Calculated properties

- β-Si3N4: DFT-PBEsol lowest optical phonon at the zone centre (negative if imaginary) 174.1 cm⁻¹, mean electronic relative permittivity 4.311, long-wavelength refractive index (mean over directions) 2.076, birefringence (extraordinary less ordinary index) 0.019; vs experimental value: electronic permittivity 4, refractive index 2.04 (β, single crystal, at 589 nm, along c, immersion)
- Al2PAs in P-4m2, under +3.6% shear between [100] and [001]: DFT-PBE energy relative to the unstrained cell 4.987 meV/atom, shear stress 2.005 GPa
- Zn3InGaO6 in R3m, (0001)-plane biaxial strain: +1.2%: DFT-PBEsol (remark: doubtful: the differences between the cells may be largely numerical noise or rounding) hole mass (harmonic mean over directions) 0.913 m_e
- antiperovskite Ca3PbO in Pm-3m: DFT-r2SCAN volume 22.8 Å³ per atom; vs experimental value: volume 22.77 Å³/atom (diffraction)
- MgCoV2O7 in C2: DFT-r2SCAN magnetic moment 0.00 μB per atom
- ZrTi2PtSi4 in Pm, (001)-plane biaxial strain: -1%: DFT-PBEsol density of states within about 0.2 eV of the Fermi level 0.554 states/eV per atom, energy relative to the unstrained cell 1.383 meV/atom, mean in-plane stress, positive in tension -1.656 GPa
- Ba2SnO4 in I4/mmm: CHGNet 0.3.0 (machine-learned potential) shear modulus (Hill average) 39.89 GPa, Young's modulus (Hill average) 104.3 GPa, elastic constant C11 156.4 GPa, elastic constant C12 46.14 GPa, elastic constant C13 65.57 GPa, elastic constant C33 147.8 GPa
- tetragonal perovskite PbTiO3: DFT-PBE lattice constant a 3.837 Å, lattice constant c 4.755 Å, density 7.188 g/cm³, mean distance to the nearest neighbour 1.990 Å, shortest distance from O to its first shell of neighbours 1.742 Å, longest distance from O to its first shell of neighbours 1.988 Å; vs experimental value: a = 3.896, c = 4.144 Å (tetragonal perovskite, 298 K), density 7.82 g/cm³ (macedonite, tetragonal, natural mineral)